DFT results

- WNbC2 (space group R-3m), on the lattice of CrNbC2: DFT-PBE computed band gap E_g 0.00 eV
- monoclinic Nb8AsP7 (space group #5), shear strain of +1.5% between the [100] and [010] directions: DFT-PBE average nearest-neighbor distance 2.534 Å, shortest P–X distance (X in the first shell) 2.514 Å, longest P–X distance (X = first-shell neighbor) 2.578 Å
- NaCa3VO6 (space group R-3c): DFT-r2SCAN magnetization M 0.00 Bohr magnetons per atom
- wurtzite BP (space group #186): DFT (LDA) m_h* (harmonic average over directions) 0.371 m₀, G_VRH 169.0 GPa, Young's modulus E in the Hill approximation 384.6 GPa, second-order elastic constant C11 427.9 GPa, second-order elastic constant C12 66.96 GPa [measured: BP (F-43m): shear modulus = 157 GPa (polycrystal, derived from nanoindentation modulus and X-ray bulk modulus), Young's modulus = 324 GPa]
- beta-Si3N4, ε_[0001] = +2%, uniaxial: DFT (LDA) volume per atom 10.4 A^3/atom [measured: unstrained Si3N4 (P63/m): volume = 10.42 Å³/atom (diffraction)]
- trigonal HfSnSe4 (space group #164), (0001) in-plane biaxial strain of +1.6%: PBE+D3(BJ) volume per atom 25.6 A^3/atom
- rhombohedral MgHgS2 (space group #160), (0001) in-plane biaxial strain of -2.4%: DFT-PBEsol E_strain 8.494 meV per atom, half-trace of the in-plane stress tensor (compression negative) -2.361 GPa
- hexagonal CdSe: WC (remark: without LO-TO splitting) highest-frequency Γ mode without LO–TO splitting 198 1/cm
- orthorhombic PbSe (space group #63), at 1 GPa: rev-vdW-DF2 (remark: doubtful: the k-points may have missed a band edge, or a crossing of bands) computed minimum direct energy gap 0.688 eV [measured: PbSe (rocksalt, Fm-3m) at ambient pressure: smallest direct gap = 0.29 eV (300 K, direct)]
- cubic Ba2ZrSnO6 (space group #225), shear strain of +1.2% between the [001] and [110] directions: DFT-r2SCAN (remark: doubtful) m_h* (harmonic average over directions) 1.230 m₀
- monoclinic In3TlSb2Bi2 (space group #8): PBE+D3(BJ) (remark: doubtful) density of states within about 0.2 eV of the Fermi energy 0.063 states/eV per atom
- trigonal GaB2Al3Sb6 (space group #157): PET-OMat-S (machine-learned potential) incompressibility 56 GPa
- orthorhombic Zn3SO2 (space group #36): HSE06@PBE computed band gap E_g 2.84 eV
- WAg (space group R-3m): PET-OMat-S (machine-learned potential) total-energy difference E − E_Cmmm -43.27 meV per atom
- SnSe2, 2D form, +2.4% in-plane biaxial strain: HSE06@PBE E_vac − E_CBM 5.23 eV
- Au2AgSn (space group P-6m2): rSCAN enthalpy of formation 0.02 eV per atom
- LuH2 (space group Fm-3m), on the lattice of LaH2: DFT (LDA) incompressibility 14 GPa
- Ba2ZrTiO6 (space group Fm-3m), +4.5% biaxial strain in the (001) plane: rigid-ion Morse (force field) volume per atom 14.5 A^3/atom
- trigonal Si2CGe (space group #156), uniaxial [0001] strain of -2.25%, laterally clamped: GFN1-xTB (tight binding) density of states within about 0.4 eV of the Fermi energy 0.091 states/eV per atom, E_strain 7.102 meV per atom, uniaxial stress σ (positive in tension) -6.332 GPa
- Sb2SSeI2, 2D form, +3% in-plane biaxial strain: PBE+D3(BJ) (remark: doubtful) m_h* (harmonic average over directions) 5.614 m₀
- MnP-type NiGe, at 3 GPa: LDA (VWN) density of states within about 0.2 eV of the Fermi energy 0.289 states/eV per atom
- monoclinic Co2AgCu (space group #10), (001) in-plane biaxial strain of +2.25%: DFT-PBEsol (remark: doubtful) E_strain 13.51 meV per atom
- monoclinic Ta3NbO10 (space group #8): RPBE (remark: doubtful) m_h* (harmonic average over directions) 2.117 m₀
- rhombohedral Mg2CdZn5Te8 (space group #160): PET-OMat-S (machine-learned potential) incompressibility 39 GPa